Computed values

compound; space group; case; method; remark; result; measured
ScNb2O6; No. 4; -1% [100] uniaxial strain; r2SCAN; -; "a 5.665 Å; unit cell dimension b 4.798 Å; c lattice constant 7.889 Å; ρ_calc 5.073 g/cm3; average nearest-neighbor distance 1.987 Å; shortest Nb–neighbor distance in the first coordination shell 1.928 Å"; -
BaCu2O2; No. 141; -; rigid-ion Morse (force field); doubtful: it relaxed to a cell whose proportions differ from the given one's by over 8%; atomic volume 16.0 A^3/atom; volume = 16.48 Å³/atom (diffraction)
Na2ScRuO6; Fm-3m; -; MS0; -; density of states within about 0.2 eV of the Fermi energy 0.340 states/eV per atom; -
CoSn4; P4/nbm; +1% biaxial strain in the (001) plane; HISS; doubtful: the cells may differ in a second way, such as a distortion that only some of them made, so their differences needn't come from the stated change; "density of states within about 0.2 eV of the Fermi energy 0.227 states/eV per atom; strain-induced change in total energy 0.116 meV/atom; mean in-plane stress σ∥ (positive = tensile) 2.179 GPa"; -
ZnAl2HfN4; No. 121; -; LDA; -; B0 191 GPa; -
Pb8S5SeTe2; P2/m; +3% uniaxial strain along [001]; SOGGA11; -; "strain-induced change in total energy 2.938 meV/atom; uniaxial normal stress (compression negative) 1.240 GPa"; -
CaMgPH; No. 186; -; LDA; -; conduction-band effective mass 0.55 mₑ; -
Ti4CoCu3; No. 107; biaxially strained by -0.8% in the (001) plane; r2SCAN; -; ε⊥ (normal to the (001) plane) 1.141 %; -
Ti2Fe2Ir2SnAl; P-4m2; -2% uniaxial strain along [110]; MACE-MPA-0 (machine-learned potential); -; "strain-induced change in total energy 2.656 meV/atom; uniaxial normal stress (compression negative) -3.098 GPa"; -
1T-NbTe2; P-3m1; -; r²SCAN+D3(BJ); -; atomic volume 26.9 A^3/atom; NbTe2 (C2/m): volume = 26.20 Å³/atom (diffraction)
germanium(IV) selenide; No. 166; -; r²SCAN+D3(BJ); -; "density of states within about 0.2 eV of the Fermi energy 0.271 states/eV per atom; mean carrier speed at the Fermi energy 3.138 10⁵ m/s"; -
TiAu4Zn3; I4/mmm; -; r2SCAN; -; net spin moment 0.16 μ_B/atom; -
In4Ga2P5As; P3m1; +4.5% uniaxial strain along [1-100]; GW (G₀W₀@HSE06); -; calculated Eg^dir 0.846 eV; -
Nb5Cu; P4/mmm; -; SevenNet-l3i5 (machine-learned potential); -; "Voigt–Reuss–Hill shear modulus 31.50 GPa; modulus of elasticity (Hill average) 89.02 GPa; elastic stiffness constant C11 226.5 GPa; elastic stiffness constant C12 150.1 GPa; elastic stiffness constant C13 146.8 GPa; elastic stiffness constant C33 202.8 GPa"; -
LiMgFeO3; Imm2; +1.5% uniaxial strain along [001], other dimensions held; SCAN; -; maximum spin magnetic moment on a single atom 4.054 μ_B; -
RbKHgTe; No. 216; -; r2SCAN; -; conduction-band effective mass 0.38 mₑ; -
ordered SnS0.2Se0.8; No. 12; at 3 GPa; r2SCAN; -; atomic volume 25.4 A^3/atom; -
C5H5ClIAs; No. 11; at 3 GPa; r²SCAN+D3(BJ); -; "longest I–neighbour distance in the first coordination sphere 1.650 Å; volume change -19.95 %"; -
SrSnZr2O6; No. 146; -; HSE06+BSE; -; "lowest direct exciton binding energy 0.476 eV; energy of the first bright exciton 3.752 eV; BSE refractive index at 589 nm 2.225"; -
Hf2TiWC4; C2/m; -; SevenNet-0 (machine-learned potential); -; "Voigt–Reuss–Hill shear modulus 114.0 GPa; modulus of elasticity (Hill average) 298.0 GPa; Poisson's ratio (Voigt–Reuss–Hill average) 0.306; speed of sound (longitudinal, polycrystalline) 5.934 km/s; polycrystalline transverse sound velocity 3.135 km/s; Debye temperature (elastic) 463.7 K"; -
titanium(IV) carbide; No. 194; at 4 GPa; r2SCAN; -; calculated energy gap 0.00 eV; -
Hf5Mn3; No. 123; -; PET-OMat-S (machine-learned potential); without LO-TO splitting; ω_max(Γ) 202 cm^-1; -
SiPtGe; Pnma; -; PET-OMat-S (machine-learned potential); doubtful: it relaxed to a cell whose proportions differ from the given one's by over 8%; enthalpy of formation -0.30 eV atom⁻¹; -
RbNaAuBr4; No. 47; -; MS-PBEl; doubtful: it includes the strain energy of another functional's geometry; enthalpy of formation -1.02 eV atom⁻¹; -
Cs2BaCdAs2; No. 115; -; r2SCAN; -; atomic volume 38.3 A^3/atom; -
MgHg2Zn2Te5; C222; -; M06-HF; -; calculated energy gap 5.81 eV; -
cubic LaTiO3; Pm-3m; -; LDA; -; atomic volume 11.6 A^3/atom; volume = 12.05 Å³/atom (diffraction)
Lu2Co3NiSi4; I212121; -; r2SCAN; -; "ρ_calc 8.297 g/cm3; average nearest-neighbor distance 2.383 Å; a 5.397 Å; unit cell dimension b 9.629 Å; c lattice constant 10.75 Å"; -
W2Ru5; No. 166; biaxially strained by +1.2% in the (0001) plane; HSE06; -; "density of states within about 0.2 eV of the Fermi energy 0.822 states/eV per atom; strain-induced change in total energy 7.063 meV/atom; mean in-plane stress σ∥ (positive = tensile) 6.875 GPa"; -
Sc2Pt2Al; No. 71; -; HSE06; -; enthalpy of formation -1.29 eV atom⁻¹; -
Na2CdGeS4; Pmn21; -; HSE06; doubtful; extinction coefficient κ (λ = 589 nm) 0.000; -
MnFeHfSi2; No. 119; -; r2SCAN; doubtful; "elastic stiffness constant C44 100.8 GPa; orbital magnetic moment of the most magnetic element 0.023 μ_B; Poisson's ratio (Voigt–Reuss–Hill average) 0.283; speed of sound (longitudinal, polycrystalline) 5.569 km/s; polycrystalline transverse sound velocity 3.065 km/s; Debye temperature (elastic) 420.7 K"; -